Benchmark for chalcopyrite ZnSnAs2 (I-42d)

Band gap
- expt.: 0.7 eV
- expt.: 0.73 eV (chalcopyrite, at Γ)
- expt.: 0.67 eV
- expt.: 0.59 eV (single crystal)
- calculated, PBE0: 1.24 eV
- calculated, r2SCAN50: 2.71 eV
- calculated, G₀W₀@r2SCAN, on the r2SCAN+rVV10 structure: 0.68 eV
- calculated, GW (G₀W₀@r2SCAN): 0.68 eV
- calculated, LAK, on the r2SCAN+rVV10 structure: 0.78 eV
- calculated, DFT-LDA: 0.00 eV
- calculated, optPBE-vdW: 0.00 eV
- calculated, HSE06 hybrid DFT: 0.70 eV
- calculated, mBJ: 0.78 eV
- calculated, r2SCAN meta-GGA: 0.33 eV
- calculated, GW (G₀W₀@HSE06): 0.77 eV
- calculated, OFR2: 0.15 eV
- calculated, PBEsol with ACBN0's U's, on the r2SCAN+rVV10 structure: 0.48 eV
- calculated, rVV10: 0.00 eV

Volume
- expt.: 25.04 Å³/atom (diffraction)
- calculated, rVV10: 26.73 Å³/atom
- calculated, HSE06 hybrid DFT: 25.5 Å³/atom
- calculated, r2SCAN meta-GGA: 25.29 Å³/atom
- calculated, GGA-PBEsol: 25.08 Å³/atom
- calculated, AM05: 25.17 Å³/atom
- calculated, r2SCANh: 25.15 Å³/atom
- calculated, PBEsol+U: 24.8 Å³/atom
- calculated, r2SCAN+D3(BJ): 24.88 Å³/atom
- calculated, BEEF-vdW: 26.87 Å³/atom
- calculated, mBEEF: 25.48 Å³/atom
- calculated, vdW-DF3-opt2: 25.65 Å³/atom
- calculated, MS2: 25.21 Å³/atom
- calculated, SCAN: 25.12 Å³/atom
- calculated, GGA-PBE: 26.28 Å³/atom

Transverse speed of sound
- expt.: 2.49 km/s
- calculated, optB86b-vdW: 2.39 km/s
- calculated, vdW-DF2: 2.29 km/s
- calculated, BEEF-vdW: 2.39 km/s
- calculated, MS2: 2.47 km/s
- calculated, vdW-DF3-opt2: 2.39 km/s
- calculated, OFR2: 2.49 km/s
- calculated, GGA-PBE: 2.405 km/s
- calculated, BLYP: 2.4 km/s
- calculated, PET-OMat-S (machine-learned potential): 2.29 km/s
- calculated, GGA-PBEsol: 2.405 km/s
- calculated, MACE-MPA-0 (machine-learned potential): 2.168 km/s
- calculated, SCAN: 2.54 km/s
- calculated, DFT-LDA: 2.415 km/s
- calculated, r2SCAN meta-GGA: 2.55 km/s

Pressure slope of the gap
- expt.: 82 meV/GPa (absorption)
- calculated, r2SCAN+rVV10: 76.5 meV/GPa